First-principles data

Crystal	Symmetry	Case	observed	Theory	Result
tetragonal Mg₃Hg₂	P4/mbm	-	-	r²SCAN	ΔHf -0.20 eV per atom
Ba2Sc2Ge2O	I4/mmm	-	-	r²SCAN+rVV10	volumetric mass density 5.10 g/cc; E_hull (compound itself excluded from the hull) -37 meV/atom; cohesive energy Ec 4.99 eV per atom; DOS at EF 0.01 per eV per atom
antiperovskite Ca3BiN	Pm-3m	-	-	HSE	computed min. direct gap 1.05 eV
monoclinic CdZnSi₂O₆	P2₁/c	-	-	r²SCAN	ΔHf -2.41 eV per atom
hexagonal RbYO₂	P6₃/mmc	gap: G0W0	-	the Bethe-Salpeter equation (on r²SCAN's bands)	Eb^BSE (lowest singlet exciton) 0.665 eV; energy of the first bright exciton relative to the lowest singlet exciton 37 meV; energy spacing from the lowest singlet exciton (S1) to the first nondark one 37 meV; total oscillator strength of the first bright excitonic transition 1.13 per nm³; polarization-maximized oscillator strength of the lowest bright excitonic transition 3.4 per nm³; ΔEST 125.2 meV
HfSbTe	Immm	wavelength: 633, thickness: 10	-	r²SCAN+D4, for the best-conducting or the mean polarisation	lowest plasmon resonance energy (max-conductivity or avg. polarization) 18.39 eV
orthorhombic RaBa₃N	Cmcm	-	-	r²SCAN	net magnetization 0.00 μB/atom
orthorhombic CaSiN₂	Pna2₁	-	CaSiN2 (Pbca): optical gap 4.5 eV (at an unstated temperature, by diffuse reflectance)	r²SCAN+rVV10	computed band gap Eg 3.94 eV